First-principles data

crystal & space group & system & functional & remark & result & measured \\
\hline
Tl$_2$CdTiTe$_4$ & I$\bar{4}$2m & - & the study of doping limits (r2SCAN+rVV10, against HSE06's band edges) & - & upper limit of the Fermi level under n-type doping, measured down from the CBM 0.21 eV & - \\
SrHg3Ti4O12 & Im-3 & - & r²SCAN & - & net magnetic moment μ 0.00 μB/atom & - \\
MgNi$_3$B$_2$ & P6$_2$22 & - & r²SCAN & - & E$_f$ -0.40 eV/atom & - \\
TlZnScSe$_3$ & R3m & - & HSE & - & net magnetic moment μ 0.00 μB/atom & - \\
KAl(CN$_2$)$_2$ & P$\bar{4}$n2 & - & HSE & - & calculated E$_g$ (direct) 4.93 eV & - \\
BaFe$_3$CuAs$_3$ & Pccm & - & r²SCAN & - & modulus of rigidity (G) 33 GPa; Young's modulus 84 GPa & - \\
K$_2$CuAl$_{13}$Te$_{20}$ & P1 & - & r2SCAN+rVV10 & - & volume per atom 32.1 Å³ per atom & - \\
InTaSe2 & P-6m2 & - & r2SCAN+rVV10 & - & density 8.07 g cm⁻³; formation energy ΔE$_{cp}$ relative to the most competing phases -17 meV per atom; atomisation energy per atom 4.84 eV/atom; D(E$_F$) 0.36 per eV per atom & - \\
CaZr16C8Te7 & P-6m2 & - & a learned potential, on a structure that the potential relaxed and DFT didn't & - & V$_{MLIP}$ (MLIP-relaxed geometry, not DFT-relaxed) 18.00 Å³ per atom; MLIP formation energy (MLIP-relaxed structure, no DFT relaxation) -0.963 eV/atom; ML-potential decomposition energy (negative if stable, structure relaxed by the potential and not by DFT) 122 meV per atom & - \\
Pt$_3$Ag$_2$Au$_4$ & Cm & - & r²SCAN & - & bulk elastic modulus 173 GPa & - \\
WSi$_2$N$_4$ & R$\bar{3}$m & C$_{\mathrm{N}}$ & the study of a defect (r2SCAN+rVV10, against HSE06's band edges) & - & defect formation enthalpy at mid-gap E$_F$ under the growth conditions most favourable to the defect 1.19 eV & - \\
Cr$_2$MoO$_6$ & Pbcn & - & r2SCAN+U & the magnetic order is undecided & maximum local magnetic moment 2.41 Bohr magnetons; J$_s$ 0.76 T; energy by which FM order is favored over the best competing order 1 meV per magnetic atom & - \\
Ta$_2$V$_2$C$_3$ & C2/m & - & r²SCAN & - & modulus of rigidity (G) 143 GPa; Young's modulus 360 GPa & - \\
Ag16Cd7TcSi8Te8Se24 & Cm & - & r²SCAN & - & modulus of rigidity (G) 14 GPa; Young's modulus 38 GPa & - \\
(116)-oriented SmFe₂Si₂ surface & I4/mmm & without spin polarization & r²SCAN & - & work function φ 3.93 eV & - \\
Ba$_{15}$BiCu$_8$W$_8$O$_{48}$ & P1 & - & r2SCAN+U & - & volume per atom 13.6 Å³ per atom & - \\
α-titanium monoxide & - & spin-paired calculation & r2SCAN+U & - & volume per atom 10.8 Å³ per atom & TiO (C2/m): volume = 10.80 Å³/atom (diffraction) \\
LiCu$_2$PSe$_4$ & I$\bar{4}$ & - & GGA-PBEsol & - & modulus of rigidity (G) 21 GPa; Young's modulus 57 GPa & - \\
Ga$_5$Sb$_3$O$_{12}$ & Ia$\bar{3}$d & - & r²SCAN & - & density 6.28 g cm⁻³; formation energy ΔE$_{cp}$ relative to the most competing phases 176 meV per atom; atomisation energy per atom 4.45 eV/atom & - \\
TiCoGa & P-62m & (11-21) surface & learned potential, on a structure that it relaxed and DFT didn't & - & ML-potential ΔE$_{ads}$(CO) on the ML-relaxed, not DFT-relaxed, structure -1.84 eV & - \\
ZrMnP & Pnma & - & r²SCAN & the magnetic order is undecided & maximum local magnetic moment 2.49 Bohr magnetons; J$_s$ 0.55 T; absolute spin polarisation at the Fermi level 29 %; energy by which FM order is favored over the best competing order 3 meV per magnetic atom & saturation moment per atom = 0.6 μB (orthorhombic TiNiSi-type, 2 K, magnetometry) \\
(H$_3$O)PbFe$_5$(HSO$_4$)$_6$(SO$_4$)$_6$ & P1 & - & r2SCAN+U+rVV10 & - & volume per atom 12.0 Å³ per atom & - \\
HfW6O12 & R-3 & - & r²SCAN & - & net magnetic moment μ 0.00 μB/atom & - \\
Co$_2$OsGe$_4$Te$_2$(100) surface & P2$_1$/c & slab: large & BEEF-vdW, on RPBE's structures & - & H adsorption energy (BEEF-vdW) 0.01 eV; BEEF-vdW adsorption energy difference (H minus S) 0.46 eV & - \\